First-principles data

crystal	space group	case	expt.	functional	remark	result
trigonal ordered In₀.₁₂₅Ga₀.₃₇₅Al₀.₅N	P3m1	-	-	DD-PBE0	-	theoretical direct band gap 2.873 eV
trigonal HfPt₃S₈	P3̄m1	-1.5% biaxial strain in the (0001) plane	-	optB88-vdW	-	theoretical direct band gap 1.062 eV
tetragonal Ga₂AlP₃	I4̄m2	-	-	DD-r²SCANH	-	theoretical direct band gap 2.590 eV
rhombohedral In₂S₃	R3̄	-	In2S3 (β, I41/amd): smallest direct gap = 2.0 eV (300 K, optical)	DFT-HSE06	-	theoretical direct band gap 1.558 eV
tetragonal MgTe	P4/nmm	-	MgTe (zincblende, F-43m): band gap = 3.4 eV (direct, low temperature)	HSE06+D3	-	theoretical direct band gap 2.653 eV
K2ZnCl4	I4/mmm	-	-	DFT-PBEsol	-	theoretical direct band gap 3.703 eV
tetragonal Pb₃SnSeTe₃	P4/mmm	+1% biaxial strain in the (001) plane	-	optB88-vdW	doubtful: the gap is so narrow that the bands may be crossed or inverted	theoretical direct band gap 0.086 eV
rhombohedral Se	R3̄	-	Se (P3221): smallest direct gap = 1.95 eV (at an unstated temperature)	HSE06+D3(BJ)	-	theoretical direct band gap 2.288 eV
monoclinic RbTlCuAuI₄	C2	+0.5% uniaxial strain along [100]	-	HSE12s	-	theoretical direct band gap 3.809 eV; strain energy 0.048 meV per atom; tension-positive uniaxial stress 0.080 GPa
tetragonal PtSO₄	I4̄	-	-	M06-SX	-	theoretical direct band gap 4.627 eV
monoclinic BaSnBiTaO₆	Cm	-	-	DFT-r2SCAN	-	theoretical direct band gap 2.997 eV
orthorhombic ordered Mg₀.₅Cd₀.₅Se₀.₅S₀.₅	Pmm2	-0.75% biaxial strain in the (001) plane	-	DFT-r2SCAN	-	theoretical direct band gap 1.615 eV
tetragonal NaKSeO₄	I4̄	-	-	DFT-r2SCAN	-	theoretical direct band gap 4.654 eV
hexagonal Zn₄InGaO₇	P6₃/mmc	-2.4% biaxial strain in the (0001) plane	-	DD-r²SCANH	-	theoretical direct band gap 3.764 eV
tetragonal B₂NP	P4̄m2	-	-	GFN1-xTB (tight binding)	-	theoretical direct band gap 3.319 eV
trigonal MgHg₂Zn₃Te₆	P3m1	-3.6% uniaxial strain along [0001]	-	DD-RSH-CAM	-	theoretical direct band gap 1.479 eV